In experiments on Hg3Te2I2 (C2/c), the volume is 34.77 Å³/atom (diffraction). rev-vdW-DF2 predicts that Hg3Te2I2 in C2 has a V/N of 36.8 Å^3/atom.

r2SCAN meta-GGA predicts that CuNi4O8 in Cm has a V/N of 9.4 Å^3/atom.

In the lab, LaAsTe (Pnma) shows a volume of 28.05 Å³/atom (153 K, diffraction). DFT (PBE) gives LaAsTe in Pnma a V/N of 28.9 Å^3/atom.

r²SCAN+rVV10 gives In2TeS2 in Cmc21 a V/N of 29.4 Å^3/atom.

r²SCAN+U gives Na2CrH2F8 in C2/m a V/N of 10.8 Å^3/atom.

r2SCAN meta-GGA predicts that K2PbO2F2 in I4/mmm has a V/N of 17.1 Å^3/atom.

DFT (PBE) gives LiSc4Mg5 in P4/mmm a V/N of 22.8 Å^3/atom.

DFT (PBE) predicts that CeYCSe in R3m has a V/N of 20.9 Å^3/atom.

r2SCAN meta-GGA predicts that CdOsF6 in R-3 has a V/N of 14.2 Å^3/atom.

r2SCAN meta-GGA gives Be2(PO4)F in P21 a V/N of 10.3 Å^3/atom.

r2SCAN meta-GGA gives Tl2Mn(TeO3)2 in R-3m a V/N of 18.0 Å^3/atom.

r2SCAN meta-GGA gives La2Ti4O11 in C2/m a V/N of 12.1 Å^3/atom.

r2SCAN meta-GGA predicts that RbUF4 in P-6 has a V/N of 16.3 Å^3/atom.

Measurements on NaBaBi (P-62m) find a volume of 36.16 Å³/atom (diffraction). r²SCAN+rVV10 gives NaBaBi in F-43m a V/N of 42.5 Å^3/atom.

r²SCAN+U+rVV10 gives WF3 (tungsten trifluoride) in R-3c a V/N of 13.6 Å^3/atom.

DFT (PBE) gives Nb9Ru4Os3 in Pm-3m a V/N of 16.3 Å^3/atom.